1. yttrium scandium aluminum nitride YScAl2N4 (R3m, No. 160): hybrid DFT (HSE06) enthalpy of formation -1.4 eV per atom
2. CdInGaSiAs4 (I-4, No. 82): DFT (r2SCAN) enthalpy of formation -0.3 eV per atom
3. molybdenum rhenium sulfide MoReS4 (Cm, No. 8): HSE06+D3(BJ) (remark: doubtful: it includes the strain energy of another functional's geometry) enthalpy of formation -0.8 eV per atom
4. strontium iridium rhodium oxide Sr2IrRhO8 (C2, No. 5): DFT (PBEsol) enthalpy of formation -1.5 eV per atom
5. ordered Hf0.5Zr0.5Cl4 (P2, No. 3): r²SCAN+D3(BJ) enthalpy of formation -2.1 eV per atom
6. Nb-Ta-Mo-W compound Nb2TaMo3W3 (Cm, No. 8): r²SCAN-L (remark: doubtful: it includes the strain energy of another functional's geometry) enthalpy of formation -0.1 eV per atom
7. La2Ni2AsP (P-6m2, No. 187): PET-OMat-S (machine-learned potential) enthalpy of formation -1.1 eV per atom
8. 14H polytype of PbI2: PET-OMat-S (machine-learned potential) (remark: doubtful: it includes the strain energy of another functional's geometry) enthalpy of formation -0.8 eV per atom; vs experiment: PbI2 (P-3m1): formation enthalpy -175.5 kJ/mol (standard enthalpy quoted from a thermochemical table)
9. Hf2ZrTiPd4Ge8 (I4mm): hybrid DFT (HSE06) enthalpy of formation -0.6 eV per atom
10. Ca3IrAl3Si2 (P-62m): rVV10 enthalpy of formation -0.6 eV per atom
11. Lu2Si2O7 (C2/m): SevenNet-0 (machine-learned potential) enthalpy of formation -3.3 eV per atom
12. barium platinum phosphide Ba4PtP (C2/c, No. 15): hybrid DFT (HSE06) (remark: doubtful: it includes the strain energy of another functional's geometry) enthalpy of formation -0.8 eV per atom
13. calcium copper oxide Ca2Cu3O5 (Cmmm, No. 65): DFT (r2SCAN) enthalpy of formation -1.7 eV per atom
14. magnesium mercury sulfide MgHg2S3 (Cmc21, No. 36): SevenNet-0 (machine-learned potential) enthalpy of formation -0.5 eV per atom
15. magnesium niobium oxide Mg2Nb2O7 (C2/m, No. 12): DFT (r2SCAN) enthalpy of formation -2.9 eV per atom
16. Mg2Pb2SnS5 (R3m): hybrid DFT (HSE06) enthalpy of formation -0.9 eV per atom
17. Zr-Ir-Pd-Al compound Zr3Ir2PdAl3 (P-62m, No. 189): DFT-LDA enthalpy of formation -0.9 eV per atom
18. yttrium vanadium oxide YVO4 (I41/amd, No. 141): hybrid DFT (HSE06) enthalpy of formation -3.2 eV per atom
19. ordered In0.5Ga0.5S (Cm, No. 8), freestanding sheet, thickness 1 layer: rev-vdW-DF2 enthalpy of formation -0.5 eV per atom
20. AcSbOSe2 (P4/nmm, No. 129), freestanding sheet, thickness 1 layer: SevenNet-l3i5+D3(BJ) (machine-learned potential) enthalpy of formation -1.6 eV per atom
21. Sb2SeTe2 (P-1, No. 2): PET-OMAD-S+D3(BJ) (machine-learned potential) enthalpy of formation -0.2 eV per atom
22. yttrium aluminum iron iodide Y4AlFe3I4 (Cm, No. 8): rev-vdW-DF2 enthalpy of formation -0.9 eV per atom
23. Zr8C2SO (C2/m, No. 12): DFT-LDA (remark: doubtful: it includes the strain energy of another functional's geometry) enthalpy of formation -1.1 eV per atom
24. Al5GaNP3As2 (Pm): DFT (r2SCAN) enthalpy of formation -0.6 eV per atom